Simulation summary

| compound | space group | system | method | remark | result | experiment |
|---|---|---|---|---|---|---|
| CuNbO3 | C2/m | uniaxial strain ∥ [100]: +4.5%, transverse dimensions constant | hybrid DFT (HSE06) | - | nearest-neighbor distance averaged over all atoms 1.855 Å; minimum first-shell distance around O 1.771 Å; distance from oxygen to the furthest atom in its first coordination sphere 2.083 Å | - |
| ScAgSe2 | C2/m | - | SevenNet-l3i5+D3(BJ) (machine-learned potential) | - | cell volume per atom 22.6 Å³ per atom | - |
| Cr6InP | Pm-3 | at the lattice parameters of Cr6AlP | r2SCAN+rVV10 | - | calculated band gap Eg 0.00 eV | - |
| AgCuCdSiTe4 | I-4 | under biaxial strain of +1.6% in the (001) plane, other dimensions fixed | hybrid DFT (HSE06) | - | calculated band gap Eg 1.05 eV | - |
| MoVPt2S8 | P2 | at the lattice parameters of MoVPt2Se8 | rev-vdW-DF2 | - | D(E) averaged from about 0.4 eV below to about 0.4 eV above EF 0.403 states/eV per atom; spin polarisation in the vicinity of the Fermi level -17.18 %; maximum spin magnetic moment on a single atom 0.704 Bohr magnetons | - |
| MoCo3 | I4/mmm | at the lattice parameters of MoPt3 | DFT (r2SCAN) | doubtful | D(E) averaged from about 0.2 eV below to about 0.2 eV above EF 0.955 states/eV per atom; average Fermi velocity 2.497 10⁵ m/s; spin polarisation in the vicinity of the Fermi level -24.83 %; maximum spin magnetic moment on a single atom 1.852 Bohr magnetons | - |
| V5Se2 | I4/mmm | under +3% shear between [100] and [001] | HSE12 | - | calculated band gap Eg 0.00 eV | - |
| AgSe | I4/m | ε_[001] = +1.2%, uniaxial | hybrid DFT (HSE06) | - | calculated band gap Eg 0.00 eV | - |
| InAlN2 | C2/m | - | HSE06@PBE | - | calculated band gap Eg 2.67 eV | Al0.5In0.5N (alloy, wurtzite, P63mc): optical gap = 2.56 eV (film, sputtered on sapphire, degenerate n-type 10^20-10^21 cm-3, Burstein-Moss shifted) |
| Ba2BiTaO6 | C2/m | -3% biaxial strain in the (010) plane | MACE-MPA-0 (machine-learned potential) | - | elastic strain energy 22.47 meV per atom; ⟨σ∥⟩ (tension positive) -7.663 GPa | - |
| CrMn3Ni2 | Amm2 | at 8 GPa | DFT (r2SCAN) | - | lattice constant a 3.991 Å; length of lattice vector b 2.395 Å; lattice parameter c 12.86 Å; mass per unit volume 9.028 g/cc; nearest-neighbor distance averaged over all atoms 2.393 Å; minimum first-shell distance around Mn 2.390 Å | - |
| La2FeAlO6 | P4/mmm | - | LAK | - | maximum spin magnetic moment on a single atom 4.164 Bohr magnetons | - |
| NbSeSH | R3m | ε_[11-20] = -4.5%, uniaxial | DFT-LDA | - | orientationally averaged effective hole mass (harmonic average) 0.720 mₑ | - |
| alpha-WCl6 | - | - | PET-OMat-S+D3(BJ) (machine-learned potential) | - | cell volume per atom 25.9 Å³ per atom | volume = 25.50 Å³/atom (diffraction) |
| FeCo15Ni4 | P4/mmm | - | PET-OMat-S (machine-learned potential) | - | bulk modulus K 180 GPa | - |
| CsRb2Ag3As2 | R-3m | -4.5% biaxial strain in the (0001) plane, other dimensions held | DFT (r2SCAN) | - | orientationally averaged effective hole mass (harmonic average) 0.471 mₑ; elastic strain energy 23.62 meV per atom; ⟨σ∥⟩ (tension positive) -3.057 GPa | - |
| Mn2GeCl6 | C2/m | 90° spiral magnetic order | hybrid DFT (HSE06) | - | calculated band gap Eg 4.71 eV | - |
| Mg3CoO6 | R-3 | at the lattice parameters of Mg3IrO6 | DFT (r2SCAN) | - | net magnetic moment μ 0.30 Bohr magnetons per atom | - |
| fcc Ar | Fm-3m | - | HSE06+D3 | - | electron band mass 0.61 mₑ | electron mass = 0.5 m_e (solid, from Wannier series of Xe impurity, impurity exciton spectra) |
| Fe3Sn2 | R-3m | at 1.5 GPa | DFT (PBEsol) | - | lattice constant a 5.230 Å; lattice parameter c 19.33 Å; mass per unit volume 8.812 g/cc; nearest-neighbor distance averaged over all atoms 2.561 Å; minimum first-shell distance around Fe 2.506 Å; distance from iron to the furthest atom in its first coordination sphere 2.730 Å | Fe3Sn2 (rhombohedral, R-3m) at ambient pressure: a = 5.344, c = 19.845 Å |
| C18H16N2O4 | P-1 | - | HISS | - | calculated lowest direct band-gap energy E_dir 3.869 eV; orientationally averaged effective hole mass (harmonic average) 2.997 mₑ | - |
| chalcostibite CuSbS2 | Pnma | at 1.5 GPa | DFT (PBEsol) | - | orientationally averaged effective hole mass (harmonic average) 2.165 mₑ | - |
| WNi3 | Pmmn | - | DFT (PBEsol) | - | θD from the mean sound velocity 427.1 K | - |
| Ti2Hf2O7 | C2/m | - | hybrid DFT (HSE06) | - | calculated band gap Eg 2.48 eV | - |
| C13H10N4O5 | C2 | - | r2SCAN+D3(BJ) | - | ΔHf -0.18 eV/atom | - |
| KCdCrBr6 | P312 | +1% biaxial strain in the (0001) plane | DD-PBE0 | - | calculated band gap Eg 4.11 eV | - |
| tetragonal SrCuO2 | - | -2.4% biaxial strain parallel to (100) | DFT (PBEsol) | - | calculated band gap Eg 0.00 eV | unstrained SrCuO2 (phase not stated): optical gap = 1.8 eV |
| C3H20Cl2N2O5Pt | P-1 | at 0.5 GPa | GW (G₀W₀@r2SCAN) | - | calculated band gap Eg 4.73 eV | - |
| C16H16N2O4 | P-1 | - | HISS | - | calculated band gap Eg 5.21 eV | - |
| Y3Tl | Pm-3m | +1.5% biaxial strain parallel to (111) | OFR2 | - | calculated band gap Eg 0.00 eV | - |
| RbKNaSb | P63mc | - | hybrid DFT (HSE06) | - | mass per unit volume 2.806 g/cc; nearest-neighbor distance averaged over all atoms 3.498 Å; lattice constant a 5.675 Å; lattice parameter c 11.43 Å; closest interatomic contact involving sodium 3.276 Å | - |
| MnPt3Ni4 | P4/mmm | -1% biaxial strain parallel to (001) | DFT-LDA | not the ground state | D(E) averaged from about 0.2 eV below to about 0.2 eV above EF 1.509 states/eV per atom; spin polarisation in the vicinity of the Fermi level -15.01 %; maximum spin magnetic moment on a single atom 0.840 Bohr magnetons | - |